Cs<sub>4</sub>I<sub>3</sub>Br [Im-3m] by AM05 -> volume 46.4 Å³/atom
antifluorite lithium selenide [Fm-3m] by PBE+D3 -> volume 17.0 Å³/atom; vs experiment: volume = 18.05 Å³/atom (diffraction)